DFT-PBEsol predicts that ZrCo₃Al₂ in P4/mmm has a density of states within about 0.2 eV of the Fermi level of 0.576 states/eV per atom, a shear modulus (Hill average) of 83.07 GPa, a Young's modulus (Hill average) of 215.9 GPa, an elastic constant C11 of 297.1 GPa, an elastic constant C12 of 93.78 GPa and an elastic constant C13 of 138.9 GPa.
CAM-B3LYP predicts that CdSiPBi in I2₁2₁2₁ ([010] axis strained uniaxially by +1.2%) has a computed band gap of 2.60 eV.
DFT (r2SCAN) gives LiTlCl₂ in Cmcm ((010) in-plane biaxial strain of -3%) an energy relative to the unstrained cell of 4.186 meV/atom and a mean in-plane stress, positive in tension of -0.901 GPa.
r²SCAN+rVV10 predicts that Al₂Ni₃In in R-3m has a density of states within about 0.2 eV of the Fermi level of 0.418 states/eV per atom.
sX-LDA gives BaHBrCl in Pm (-1% biaxial strain in the (001) plane) a computed smallest direct gap of 5.823 eV.
rVV10 predicts that Sn₂MoS₃Te₃ in P3m1 has a density of states within about 0.2 eV of the Fermi level of 0.568 states/eV per atom, a shear modulus (Hill average) of 12.54 GPa, a Young's modulus (Hill average) of 33.66 GPa, an elastic constant C11 of 70.94 GPa, an elastic constant C12 of 36.19 GPa and an elastic constant C13 of 19.76 GPa.
DFT (r2SCAN) predicts that MgGe₃S₂Se₂ in R-3m has a lowest optical phonon at the zone centre (negative if imaginary) of -88.91 cm⁻¹.
LMBJ predicts that CdZn₃O₄ in R-3m has a computed smallest direct gap of 2.232 eV. When CdZn3O4 (alloy, P63mc) is measured, the band gap is 2.46 eV (film, near-band-edge luminescence).
hybrid DFT (HSE06) predicts that In3Al2P2As3 in R3m (+0.5% biaxial strain in the (0001) plane) has a lowest optical phonon at the zone centre (negative if imaginary) of 38.82 cm⁻¹.
DFT (LDA) predicts that Ga2AlBP4 in R3m (on the lattice of Ga2AlBAs4) has a computed smallest direct gap of 0.670 eV.
DFT-PBEsol gives RbCd₄P₂Sb in R-3m a volume of 26.6 Å³ per atom.
HSE06+BSE predicts that Ba₂CN₂O in R-3m (in the unit cell of Sr₂CN₂O) has a refractive index at 589 nm with excitons of 2.022.
hybrid DFT (HSE06) predicts that HfZrBi in I4/mmm has a computed band gap of 0.00 eV.
DFT (r2SCAN) predicts that Li₂CrOCl₅ in Cm has a lowest optical phonon at the zone centre (negative if imaginary) of 38.13 cm⁻¹.
DFT (r2SCAN) predicts that HgBiOSe in C2 (in the unit cell of HgBiOS) (remark: without LO-TO splitting) has a top optical phonon of 465 cm⁻¹.
DFT (r2SCAN) predicts that SnSi₂ in I-4m2 ((001) in-plane biaxial strain of +2%) has a computed smallest direct gap of 0.448 eV.
PBEsol+SOC predicts that PtNi3 in R-3m (+4.5% shear strain between [1-100] and [0001]) has a net moment of 0.56 μB per atom. As measured, unstrained Ni0.75Pt0.25 (alloy) has a saturation moment per atom of 0.44 μB.
DFT (r2SCAN) predicts that half-Heusler TiRhBi has an elastic constant C44 of 44.76 GPa, a Poisson's ratio (Hill average) of 0.350, a longitudinal speed of sound in a polycrystal of 4.492 km/s, a transverse speed of sound in a polycrystal of 2.157 km/s and an elastic Debye temperature of 265.0 K.
BEEF-vdW gives Mn₂AlB₂ MAB phase in Cmmm ((001) in-plane biaxial strain of +3%) a net moment of 0.19 μB per atom.
hybrid DFT (HSE06) predicts that cubic CsK₂Sb ((001) in-plane biaxial strain of -3%) has a computed smallest direct gap of 1.649 eV. Measurements on CsK2Sb (cubic, AlCu2Mn type, Fm-3m) find a band gap of 1.0 eV (p-type).
DFT (r2SCAN) gives Sr₂HfO₄ in Pbam a lowest optical phonon at the zone centre (negative if imaginary) of 59.57 cm⁻¹, a mean lattice thermal conductivity at 300 K of 7.094 W/(m K) and a mean lattice thermal conductivity at 300 K with a single isotope of each element of 7.114 W/(m K).
PET-MAD-S 1.6 (machine-learned potential) gives ZrRuTe in F-43m (remark: without LO-TO splitting) a top optical phonon of 211 cm⁻¹.
DFT-PBEsol gives RbC₂O₂ in C2/m a lattice constant a of 11.11 Å, a lattice constant b of 6.872 Å, a lattice constant c of 4.375 Å, a density of 2.813 g/cm³, a mean distance to the nearest neighbour of 1.570 Å and a β of the conventional cell of 90.35 °. When RbC2O2 (C2/m) is measured, a = 10.791, b = 6.849, c = 4.452 Å (295 K, X-ray powder diffraction, on the paper's own axes).
DFT (LDA) predicts that V₃N₂ in R-3c (in the unit cell of Nb₃N₂) has a density of states within about 0.2 eV of the Fermi level of 0.973 states/eV per atom.